Within HSE06@PBE, GeSiO₄ (Cmmm) is found to have a theoretical band gap of 4.90 eV. Sb2O3 (P21/c) was studied in PBEsol+D3(BJ), where its theoretical band gap equals 2.49 eV. Experiment gives Sb2O3 (phase not stated) a band gap of 4.2 eV. The (11-20) surface of MgCdTe2 (P3m1) (6.9 Å film) was studied in HSE06@PBE, where its theoretical band gap equals 2.92 eV. The (100) surface of monoclinic AlNbO4 (C2/m) (11.6 Å film) was studied in HSE06@PBE, where its theoretical band gap equals 5.40 eV. HfZr₂SSe₅ (Cm) was studied in PBE+D3(BJ), where its theoretical band gap equals 0.21 eV. Within PBE+D3(BJ), the (010) surface of GeSi2N4 (P21/m) (4.4 Å film) is found to have a theoretical band gap of 0.67 eV. A 2D sheet of ScGeSbTe₄ (R3m) (1 layer) was studied in LDA+SOC (remark: doubtful: the k-points may have missed a band edge, or a crossing of bands), where its theoretical band gap equals 0.19 eV. Cs₂ScInF₆ (Fm3̄m) was studied in PBE, where its theoretical band gap equals 4.16 eV. Within HSE06@PBE, Janus SnSSe (P3m1) is found to have a theoretical band gap of 1.46 eV. In the lab, SnSSe (alloy, P-3m1) shows a band gap of 1.59 eV (nanostructure, diffuse reflectance). Within HSE06, a 2D sheet of BN (P6̄m2) (2 layers) is found to have a theoretical band gap of 5.76 eV. When BN (P-6m2) is measured, the optical gap is 6.1 eV (film, 1 layer, 10 K, deep-UV reflectance and photoluminescence). Ba₂SrZr₂SnO₉ (Cmmm) was studied in B3LYP, where its theoretical band gap equals 5.63 eV. the Al₂BN₃ (100) surface (Cmc2₁) (4.5 Å film) was studied in PBE0@PBE, where its theoretical band gap equals 3.60 eV. Within PBE0@PBE, a 2D sheet of Bi₂Br₃I₃ (Cm) (2 layers) is found to have a theoretical band gap of 3.89 eV. Within HSE06, the HfTiO₄ (010) surface (Pc) (10.5 Å film) (remark: doubtful: the cells may differ in a second way, such as a distortion that only some of them made, so their differences needn't come from the stated change) is found to have a theoretical band gap of 4.89 eV. As measured, HfTiO4 (orthorhombic, Pbcn) has an optical gap of 3.42 eV (film, annealed, indirect allowed transition, XPS Hf:Ti 0.38:0.62, optical absorption). Within HSE06, ScAlN₂ (P3m1) is found to have a theoretical band gap of 4.35 eV. Within PBE, Sn₂Pb₂SeS₃ (I4/mmm) is found to have a theoretical band gap of 0.00 eV. the GeSe₂ (110) surface (I4̄2d) (12.9 Å film) was studied in HSEsol, where its theoretical band gap equals 2.33 eV. Measurements on bulk GeSe2 (amorphous) find an optical gap of 2.2 eV (optical absorption). the zincblende CuCl (110) surface (11.2 Å film) was studied in HSE06, where its theoretical band gap equals 3.10 eV. In experiments on bulk CuCl (sphalerite, F-43m), the band gap is 3.4 eV (4.2 K, direct). Within PBEsol, the (11-20) surface of In2GaAl2As5 (R3m) (4.1 Å film) is found to have a theoretical band gap of 1.65 eV. Within r²SCAN, the tetragonal GeO₂ (001) surface (7.3 Å film) is found to have a theoretical band gap of 1.27 eV. In experiments on bulk GeO2 (rutile, P42/mnm), the band gap is 4.68 eV. Within LDA, the B2 LiAg (110) surface (13.4 Å film) is found to have a theoretical band gap of 0.00 eV. rocksalt PbS was studied in HSE06, where its theoretical band gap equals 0.77 eV. When it is measured, the band gap is 0.42 eV (NaCl type, 300 K, direct). Within PW91, TiVO₄ (Pmc2₁) is found to have a theoretical band gap of 0.00 eV. Within r²SCAN, the (010) surface of HfTi3N4 (C2/m) (6.1 Å film) is found to have a theoretical band gap of 0.00 eV. Within HSE06, a (001) film of HfO2 (about 8 Å thick, with Se for the outermost O) is found to have a theoretical band gap of 1.77 eV. Within r2SCAN+D3(BJ), a 2D sheet of InGaS₂ (P3̄m1) (1 layer) is found to have a theoretical band gap of 2.47 eV. Within PBE, the Cu₃Al (001) surface (Pmmn) (4.6 Å film) is found to have a theoretical band gap of 0.00 eV. Within r2SCAN+D4, the rocksalt InN (001) surface (18.6 Å film) (remark: doubtful: the gap is so narrow that the bands may be crossed or inverted) is found to have a theoretical band gap of 0.05 eV. Experiment gives InN (phase not stated) a band gap of 0.7 eV (298 K, low doping, approximate). the CsTlClBr (110) surface (P4mm) (3.4 Å film) was studied in HSE06@PBE, where its theoretical band gap equals 4.12 eV. Within HSE06@PBE, Tl₂InGaSe₄ (I4̄2m) is found to have a theoretical band gap of 1.09 eV. Ba₂AlNbO₆ (P4/mmm) was studied in HSE06@PBE, where its theoretical band gap equals 2.38 eV. Cd₃F₂BrCl₃ (Fmm2) was studied in HSE06@PBE, where its theoretical band gap equals 3.72 eV.